Calculations on Ag10AlCd (C2/m) (-2.25% biaxial strain in the (010) plane) with GGA-PBEsol (remark: doubtful) yield an elastic strain energy of 8.924 meV/atom.
Calculations on CuScS2 (R-3m, #166) with HSE yield a calculated E_g^dir of 3.225 eV, a Voigt–Reuss–Hill shear modulus of 13.97 GPa, an E_VRH of 39.23 GPa, an elastic modulus C11 of 89.79 GPa, an elastic modulus C12 of 33.14 GPa and an elastic modulus C13 of 52.16 GPa. In experiments on CuScS2 (P3m1), the smallest direct gap is 2.3 eV (optical absorption).
With GGA-PBEsol, we obtain for InMnAu2 (Fm-3m) (remark: without LO-TO splitting) a highest Γ-point phonon frequency of 145 1/cm.
With r²SCAN, we obtain for PdCaAs (P-6m2, #187) a mass per unit volume of 5.776 g/cc, an average nearest-neighbor distance ⟨d_NN⟩ of 2.702 Å, an a-axis length of 4.260 Å, a lattice constant c of 4.050 Å and an average of the 12 shortest interatomic distances from the Ca site of 3.186 Å.
With r²SCAN, we obtain for IrNaCs2Cl6 (Fm-3m, #225) (with the lattice vectors of Cs2AgIrCl6) an electron effective mass m* of 0.71 m0.
Calculations on ordered GeS0.5Te0.5 (R3m, #160) (ε_biax = -1.5% in the (0001) plane) with GGA-PBEsol yield a strain perpendicular to the (0001) plane of 1.605 %.
Calculations on In7P6Sb (Cm, #8) with GGA-PBEsol (remark: doubtful: the gap is so narrow that the bands may be crossed or inverted) yield a calculated E_g^dir of 0.043 eV.
With r²SCAN, we obtain for Ta2PdGe2 (C2/m, #12) (with the lattice vectors of NiTa2Ge2) an average nearest-neighbor distance ⟨d_NN⟩ of 2.449 Å and an average of the 4 shortest interatomic distances from the Pd site of 2.365 Å.
Calculations on MoCuO4-III with HSE yield a largest local spin magnetic moment μ_spin of 0.754 Bohr magnetons.
With GGA-PBEsol, we obtain for V2UO6 (C2/m, #12) an atomic volume of 12 Å^3/atom.
Calculations on CaSr2Br6 (C2/m, #12) (uniaxial strain ε = +1.5% along [001]) with rev-vdW-DF2 yield an atomic volume of 34 Å^3/atom.
Calculations on In2Ir (Fm-3m, #225) with MACE-MPA-0 (machine-learned potential) yield a formation enthalpy of -0.2 eV per atom.
With GGA-PBEsol, we obtain for Cu3Mg3P4 (P-43m, #215) a density of states N(E) averaged over approximately E_F ± 0.2 eV of 0.474 states/eV per atom.
Calculations on ZrTiPd2Si2 (P-4m2) (P-4m2 order with 33% unlike pairs) with RPA@r2SCAN yield an energy relative to the P-4m2 ordering with 100% unlike pairs of 536.4 meV/atom.
With OFR2, we obtain for Ce2N2Cl5 (Cmmm, #65) a density of states N(E) averaged over approximately E_F ± 0.2 eV of 1.255 states/eV per atom.
Calculations on Ba6Ni5O15 (R32) with r²SCAN yield a formation enthalpy of -2.0 eV per atom.
Calculations on CTe2 (R-3c, #167) (at 1 GPa) with Hartree-Fock yield a calculated band gap of 6.1 eV.
With rVV10, we obtain for RuCr2 (P-3m1, #164) (remark: doubtful) a net magnetization of 0.6 Bohr magnetons per atom.
With r2SCAN0, we obtain for Hg2PbS3 (Cc, #9) (with the lattice vectors of CdHg2S3) a photon energy at which the absorption coefficient reaches 10 μm⁻¹ of 3.408 eV, a reflectance at 589 nm of 22.53 %, a n at 589 nm of 2.807, a k (589 nm) of 0.000, a n at 193 nm of 2.181 and a k (193 nm) of 2.348.
With r²SCAN, we obtain for Mo3MnSn2C2 (P3m1) a density of states N(E) averaged over approximately E_F ± 0.2 eV of 0.594 states/eV per atom, a spin polarisation in the vicinity of the Fermi level of 19.73 % and a largest local spin magnetic moment μ_spin of 3.352 Bohr magnetons.
With PET-OMat-S (machine-learned potential), we obtain for SnCs2BrCl3I2 (Fmm2, #42) an atomic volume of 41 Å^3/atom.
With SevenNet-0 (machine-learned potential), we obtain for InGa3Al4N2As6 (Cm) an atomic volume of 22 Å^3/atom.
With HSE, we obtain for TiZrThO6 (Cm, #8) (+1.6% strain along the [100] axis, no transverse cell relaxation) an average nearest-neighbor distance ⟨d_NN⟩ of 2.000 Å, a minimum first-shell distance around Th of 2.316 Å and a maximum first-shell Th–neighbour separation r_max of 2.378 Å.
Calculations on SnZn3CdO6 (R3m, #160) ([1-100]–[0001] shear strain: +6.75%) with rSCAN yield a calculated band gap of 0.2 eV.
Calculations on BiY2O2 (I4/mmm, #139) (+3.6% strain along the [100] axis, no transverse cell relaxation) with r²SCAN yield an average nearest-neighbor distance ⟨d_NN⟩ of 2.502 Å, a minimum first-shell distance around O of 2.224 Å and a maximum first-shell O–neighbour separation r_max of 2.262 Å.
With MS2, we obtain for Sn2SrBa2O7 (I4/mmm, #139) (at 10 GPa) (remark: doubtful) an orientationally averaged effective hole mass (harmonic average) of 2.515 m0.
Calculations on Ga2Hg2Sr (P4/nmm, #129) (ε_biax = +1% in the (110) plane) with r²SCAN yield a strain perpendicular to the (110) plane of -0.755 %.
Calculations on PtCo2Ti3Si3 (Cm, #8) with r²SCAN yield a minimum first-shell distance around Pt of 2.448 Å and a maximum first-shell Pt–neighbour separation r_max of 2.988 Å.
Calculations on RbAgF6 (R-3m) with GGA-PBEsol yield an orientationally averaged effective hole mass (harmonic average) of 4.152 m0.
Calculations on chalcopyrite SnCdAs2 (ε_biax = +0.75% in the (110) plane) with HSE yield a calculated E_g^dir of 0.262 eV. Measurements on unstrained SnCdAs2 (chalcopyrite, I-42d) find a band gap of 0.26 eV (0 K).
Calculations on Sc2O3 (Pbca, #61) with SevenNet-0 (machine-learned potential) yield an atomic volume of 12 Å^3/atom. Experimentally, Sc2O3 (Ia-3) has a volume of 11.80 Å³/atom (diffraction).
With SevenNet-l3i5 (machine-learned potential), we obtain for PdCsO6Br (P312, #149) a B_0 of 45 GPa.